[HSE06 hybrid DFT] orthorhombic O₃TiY, substitutional Mg impurity at the Y site (Mg_Y), 1 in 8: calculated widest gap in the density of states around EF = 2.859 eV, calculated E_LUMO − E_HOMO = 0.418 eV, net magnetic moment of the simulation cell (spin only) = 7 μ_B, largest local magnetic moment (spin contribution) = 0.723 μ_B [expt.: undoped O3TiY (Pnma): band gap = 0.6 eV (single crystal, 4 K, absorption onset)]
[HSE06+D3(BJ)] rhombohedral O₆Se₂Ti (space group No. 146), substitutional Bi impurity at the Ti site (Bi_Ti), 1 in 4: calculated widest gap in the density of states around EF = 2.557 eV, calculated E_LUMO − E_HOMO = 0.575 eV, net magnetic moment of the simulation cell (spin only) = 1 μ_B, largest local magnetic moment (spin contribution) = 0.131 μ_B
[HSE06 hybrid DFT] GaBP2 (space group Pm), neutral Li interstitial, 24-atom cell: calculated widest gap in the density of states around EF = 1.172 eV, calculated E_LUMO − E_HOMO = 0.000 eV
[HSE06 hybrid DFT] trigonal ordered AlP₀.₅As₀.₅ (space group No. 156), neutral P vacancy defect (Vac_P) (site 2 of 4), 64-atom cell (remark: doubtful): calculated widest gap in the density of states around EF = 0.636 eV, net magnetic moment of the simulation cell (spin only) = 0.500 μ_B, largest local magnetic moment (spin contribution) = 0.040 μ_B
[rev-vdW-DF2] orthorhombic ordered WS₀.₅Se₁.₅ (space group No. 44): calculated widest gap in the density of states around EF = 0.989 eV, calculated E_LUMO − E_HOMO = 0.989 eV
[HISS] monoclinic In₂O₇Si₂ (space group No. 12), substitutional Hg impurity at the In site (Hg_In), 1 in 6: calculated widest gap in the density of states around EF = 3.441 eV, calculated E_LUMO − E_HOMO = 1.908 eV, net magnetic moment of the simulation cell (spin only) = 1 μ_B, largest local magnetic moment (spin contribution) = 0.313 μ_B
[r2SCAN meta-GGA] monoclinic LaN₆Y₅ (space group No. 12), substitutional Hf impurity at the Y site (Hf_Y) (site 2 of 3), 1 in 20: calculated widest gap in the density of states around EF = 0.604 eV, calculated E_LUMO − E_HOMO = 0.000 eV
[r²SCAN+D3(BJ)-ATM] orthorhombic ordered Mg₀.₅Cd₁.₅SnO₄ (space group No. 44), substitutional In impurity at the Sn site (In_Sn), 1 in 4: calculated widest gap in the density of states around EF = 1.275 eV, calculated E_LUMO − E_HOMO = 0.000 eV
[HSE06 hybrid DFT] tetragonal Ba₄Hf₃S₁₀ (space group No. 139), substitutional In impurity at the Hf site (In_Hf) (site 2 of 2), 1 in 6: calculated widest gap in the density of states around EF = 1.319 eV, calculated E_LUMO − E_HOMO = 0.000 eV
[HSE06 hybrid DFT] monoclinic BiO₆ScSr₂ (space group No. 14), substitutional Ba impurity at the Sr site (Ba_Sr), 1 in 8: calculated widest gap in the density of states around EF = 3.824 eV, calculated E_LUMO − E_HOMO = 3.824 eV
[mBEEF] monoclinic GaN₆Sc₂Y₃ (space group No. 8), neutral N vacancy defect (Vac_N) (next to 1 Sc and 5 Y), 36-atom cell: calculated widest gap in the density of states around EF = 0.981 eV, calculated E_LUMO − E_HOMO = 0.000 eV
[r2SCAN meta-GGA] rhombohedral FeH₆Th (space group No. 166): calculated widest gap in the density of states around EF = 1.836 eV, calculated E_LUMO − E_HOMO = 1.836 eV
[HSE06 hybrid DFT] tetragonal Na₂PS₄Tl (space group No. 121), neutral P on the Na site (P_Na), 32-atom cell: calculated widest gap in the density of states around EF = 2.337 eV, calculated E_LUMO − E_HOMO = 2.337 eV
[DFT (PBEsol)] trigonal Ba₃OS₂ (space group No. 164), neutral S vacancy defect (Vac_S), 24-atom cell (remark: doubtful: the moment doesn't fit the electron count, so bands are partly filled on this k-mesh): calculated widest gap in the density of states around EF = 1.436 eV, calculated E_LUMO − E_HOMO = 0.000 eV
[r2SCAN meta-GGA] vacancy-ordered double perovskite Cl₆K₂Ti: calculated widest gap in the density of states around EF = 2.388 eV, calculated E_LUMO − E_HOMO = 2.388 eV
[HSE06 hybrid DFT] monoclinic H₃KO₂ (space group No. 14), neutral O vacancy defect (Vac_O) (6-fold site), 24-atom cell: calculated widest gap in the density of states around EF = 6.191 eV, calculated E_LUMO − E_HOMO = 6.191 eV